First-principles data

Nb$_{3}$MoSe$_{8}$ [Pmm2] ((010) biaxial strain, ε$_{∥}$ = +3%, ε$_{⊥}$ = 0) was studied in rev-vdW-DF2 (remark: doubtful), where its strain energy E$_{s}$ equals 19.76 meV per atom. AlGaAs$_{2}$ [Cm] (Cm site ordering, fraction of unlike pairs = 56%) was studied in DFT-PBEsol, where its V/N equals 23 Å^3/atom. Ba$_{2}$SrTi$_{3}$O$_{9}$ [Cmmm] (-2.4% axial strain in the [010] direction) was studied in MACE-MPA-0+D3(BJ) (machine-learned potential), where its V/N equals 12 Å^3/atom. BaMnO$_{3}$ (barium manganite) [P6$_{3}$mc] was studied in DFT-PBEsol, where its lattice constant a equals 5.640 Å, its c-axis lattice parameter equals 4.862 Å, its ρ$_{calc}$ equals 5.957 g/cc, its average distance from each atom to its closest neighbor equals 2.083 Å, its smallest first-neighbour distance of barium equals 2.832 Å and its maximum first-shell bond length around barium equals 3.548 Å. Experimentally, BaMnO3 (P63mc) has a = 5.7, c = 4.816 Å (powder X-ray diffraction) and a density of 6.06 g/cm³ (α, BaNiO3 type, pycnometry). WSnS$_{3}$Te [P2$_{1}$/m] was studied in rVV10, where its ΔH$_{f}$ equals -0.3 eV atom⁻¹. TiSiO$_{4}$ (titanium orthosilicate) [Cmmm] was studied in DFT-PBE, where its orientationally averaged effective hole mass (harmonic average) equals 1.899 m_e, its G$_{VRH}$ equals 144.5 GPa, its Hill Young's modulus E$_{H}$ equals 359.9 GPa, its ν$_{VRH}$ equals 0.245 and its longitudinal wave velocity of the polycrystalline aggregate equals 10.17 km s⁻¹. SrLaCuO4 [Cmmm] (-2.4% biaxial strain in the (001) plane, other dimensions held) was studied in PET-OMAD-S (machine-learned potential), where its strain energy E$_{s}$ equals 15.29 meV per atom and its mean in-plane stress σ$_{∥}$ (positive = tensile) equals -8.323 GPa. Y2Sc3Al2InN8 [Pmm2] was studied in DFT-r2SCAN, where its computed bandgap energy equals 1.1 eV. monoclinic Li₄HgGeO₄ [C2/m] was studied in SevenNet-0 (machine-learned potential), where its incompressibility equals 69 GPa. TiO2 [P3221] was studied in DFT-PBEsol (remark: without LO-TO splitting), where its highest-frequency Γ mode without LO–TO splitting equals 975 cm⁻¹. As measured, TiO2 (rutile, P42/mnm) has a highest zone-centre phonon of 826 cm⁻¹ (Raman). Within PET-OMat-S+D3(BJ) (machine-learned potential), In$_{3}$GaSe$_{2}$S$_{2}$ [P3m1] is found to have a V/N of 27 Å^3/atom. Within DFT (LDA), Pb$_{2}$ZrTaO$_{6}$ [Fm$\bar{3}$m] is found to have a computed bandgap energy of 0.0 eV. zinc blende tungsten mononitride was studied in PET-OMAD-S (machine-learned potential), where its ΔH$_{f}$ equals 0.1 eV atom⁻¹. When WN (phase not stated) is measured, the formation enthalpy is -24 kJ/mol. Within HSEsol, Al$_{2}$GaN$_{3}$ [P3m1] is found to have a computed smallest valence-to-conduction band gap at the same k-point of 4.400 eV. Experiment gives Al2GaN3 (alloy, P63mc) a band gap of 4.87 eV (film, optical transmittance and reflectance). Sb4Se3Te3 [P-1] (+1% biaxial strain in the (001) plane) was studied in PBE+D3(BJ) (remark: doubtful: it relaxed to a cell whose proportions differ from the given one's by over 8%), where its V/N equals 29 Å^3/atom. Li$_{3}$V$_{3}$S$_{5}$Se [Cm] (-1.5% isotropic strain within the (001) plane) was studied in DFT-PBEsol, where its D(E) averaged from about 0.4 eV below to about 0.4 eV above E$_{F}$ equals 0.444 states/eV per atom, its strain energy E$_{s}$ equals 3.542 meV per atom and its mean in-plane stress σ$_{∥}$ (positive = tensile) equals -2.502 GPa. Within DFT-PBEsol, Be2C [Fm-3m] is found to have a wavenumber of the lowest-lying optical phonon at the Brillouin zone centre (negative if imaginary) of 652.8 cm⁻¹, an orientationally averaged electronic relative permittivity ε$_{r}$,∞ of 7.003, an isotropically averaged refractive index n(λ → ∞) of 2.646 and a linear birefringence (e-ray index minus o-ray index) of 0.000. As measured, it has a refractive index of 2.635. A nanosheet of GeSb$_{2}$Se$_{2}$Te$_{2}$ was studied in rVV10, where its lattice constant a equals 4.186 Å, its unit-cell edge length b equals 7.231 Å, its average distance from each atom to its closest neighbor equals 2.862 Å and its vertical height h between the lowest and highest atoms equals 11.39 Å. MnNiAgCd [P4mm] (same cell size and shape as MnNiAgGa) was studied in LAK, where its magnetic moment per atom equals 1.1 μ_B/atom. Within DFT (LDA), tetradymite-type Sb$_{2}$SeTe$_{2}$ (uniaxial [11$\bar{2}$0] strain of +3%, laterally clamped) (remark: without LO-TO splitting) is found to have a highest-frequency Γ mode without LO–TO splitting of 175 cm⁻¹. When unstrained Sb2SeTe2 (rhombohedral tetradymite-type, R-3m) is measured, the highest zone-centre phonon is 168 cm⁻¹ (300 K, polarised micro-Raman). InGaNSb [P3m1] was studied in DFT-PBEsol, where its V/N equals 20 Å^3/atom. Within HSE06@PBE, a nanosheet of WMoS$_{4}$ (+1.5% in-plane biaxial strain) is found to have a computed bandgap energy of 2.2 eV. Within DFT-r2SCAN, Pt$_{3}$GeSi [Cmcm] (-2% isotropic strain within the (001) plane) is found to have a lattice constant a of 3.200 Å, a unit-cell edge length b of 12.06 Å, a c-axis lattice parameter of 7.916 Å, a ρ$_{calc}$ of 14.91 g/cc, an average distance from each atom to its closest neighbor of 2.503 Å and a smallest first-neighbour distance of germanium of 2.529 Å. Hf$_{4}$TaC$_{5}$ [R$\bar{3}$m] was studied in DFT-PBEsol, where its V/N equals 12 Å^3/atom. A nanosheet of InS (indium monosulfide) (same cell size and shape as InSe) was studied in r²SCAN+D4, where its VBM depth below vacuum equals 6.4 eV. Within DFT-PBEsol, TiTa$_{2}$Nb$_{2}$N$_{5}$ [C2/m] (+3% isotropic strain within the (010) plane) is found to have a V/N of 11 Å^3/atom. MgCd2SeTe2 [Cm] was studied in MACE-MPA-0+D3(BJ) (machine-learned potential), where its V/N equals 32 Å^3/atom. TaMoCN [P-6] was studied in DFT-r2SCAN, where its ρ$_{calc}$ equals 11.11 g/cc, its average distance from each atom to its closest neighbor equals 2.071 Å, its lattice constant a equals 5.225 Å, its c-axis lattice parameter equals 5.743 Å and its average first-shell bond length around the Mo site equals 2.119 Å. Cu$_{2}$SnHfO$_{4}$ [Cm] was studied in vdW-DF-cx, where its ΔH$_{f}$ equals -1.6 eV atom⁻¹. Within DFT-PBE, Ge$_{4}$S$_{2}$SeTe [I$\bar{4}$m2] is found to have a lattice constant a of 5.677 Å, a c-axis lattice parameter of 11.25 Å, a ρ$_{calc}$ of 5.142 g/cc, an average distance from each atom to its closest neighbor of 2.723 Å, a smallest first-neighbour distance of selenium of 2.843 Å and a maximum first-shell bond length around selenium of 2.906 Å. A nanosheet of Mo$_{2}$S$_{3}$Se was studied in DFT-HSE06 (remark: doubtful), where its E$_{vac}$ − E$_{CBM}$ equals 4.2 eV. Pb$_{2}$TiNbO$_{6}$ [P4/mmm] was studied in TPSS, where its magnetic moment per atom equals 0.0 μ_B/atom.